Calculations on trigonal Cd2PI [P3m1] (-2.4% biaxial strain in the (0001) plane) with rev-vdW-DF2 (remark: without LO-TO splitting) yield a highest-frequency Γ mode without LO–TO splitting of 298 1/cm.

With SevenNet-l3i5+D3(BJ) (machine-learned potential), we obtain for monoclinic As3Ga2AlN6 [Cm] (remark: without LO-TO splitting) a highest-frequency Γ mode without LO–TO splitting of 824 1/cm.

Calculations on cubic IrSi (iridium monosilicide) [Pm-3m] (on the lattice of CoSi) with PBE (remark: without LO-TO splitting) yield a highest-frequency Γ mode without LO–TO splitting of 368 1/cm.

With PET-OMat-S (machine-learned potential), we obtain for tetragonal CoAgAl2 [P4/mmm] (-3% biaxial strain in the (001) plane, other dimensions held) (remark: without LO-TO splitting) a highest-frequency Γ mode without LO–TO splitting of 337 1/cm.

With SevenNet-0 (machine-learned potential), we obtain for tetragonal NbZrTi2O8 [I-4m2] (remark: without LO-TO splitting) a highest-frequency Γ mode without LO–TO splitting of 806 1/cm.

In the lab, MgF2 (P42/mnm) shows a highest zone-centre phonon of 511.2 cm⁻¹ (rutile, single crystal, 300 K, Raman spectroscopy). Calculations on rutile MgF2 [P42/mnm] with PBE (remark: without LO-TO splitting) yield a highest-frequency Γ mode without LO–TO splitting of 493 1/cm.

With PET-OMAD-S (machine-learned potential), we obtain for InBAs2 [P-4m2] (+4.5% biaxial strain in the (001) plane) (remark: without LO-TO splitting) a highest-frequency Γ mode without LO–TO splitting of 541 1/cm.

Calculations on Cd2SeS [P-4m2] (-0.75% biaxial strain in the (001) plane) with PBE (remark: without LO-TO splitting) yield a highest-frequency Γ mode without LO–TO splitting of 240 1/cm.

Calculations on monoclinic K3TaNb2O9 [Cm] with MACE-MPA-0 (machine-learned potential) (remark: without LO-TO splitting) yield a highest-frequency Γ mode without LO–TO splitting of 814 1/cm.

Calculations on trigonal TiCuAl [P3m1] with PET-OMat-S (machine-learned potential) (remark: without LO-TO splitting) yield a highest-frequency Γ mode without LO–TO splitting of 291 1/cm.

Calculations on cubic Al3Sn [Pm-3n] (on the lattice of Zr3Sn) with PBEsol (remark: without LO-TO splitting) yield a highest-frequency Γ mode without LO–TO splitting of 281 1/cm.

With r2SCAN, we obtain for hexagonal ZrCo3B2 [P6/mmm] (+2% uniaxial strain along [11-20], other dimensions held) (remark: without LO-TO splitting) a highest-frequency Γ mode without LO–TO splitting of 640 1/cm.

Experimentally, unstrained ZrTiO4 (alloy, Pbcn) has a highest zone-centre phonon of 799 cm⁻¹ (Raman spectroscopy). With r2SCAN, we obtain for monoclinic ZrTiO4 (zirconium titanate) [C2/m] (-0.75% biaxial strain in the (010) plane) (remark: without LO-TO splitting) a highest-frequency Γ mode without LO–TO splitting of 866 1/cm.

With MACE-MPA-0 (machine-learned potential), we obtain for monoclinic Al4P3As [Cm] (remark: without LO-TO splitting) a highest-frequency Γ mode without LO–TO splitting of 412 1/cm.

With PBEsol, we obtain for hexagonal Li6PBi [P-6m2] (-1.5% biaxial strain in the (0001) plane) (remark: without LO-TO splitting) a highest-frequency Γ mode without LO–TO splitting of 503 1/cm.

Calculations on trigonal Hf3Mo3C2N4 [P3m1] with PET-MAD-S 1.6 (machine-learned potential) (remark: without LO-TO splitting) yield a highest-frequency Γ mode without LO–TO splitting of 609 1/cm.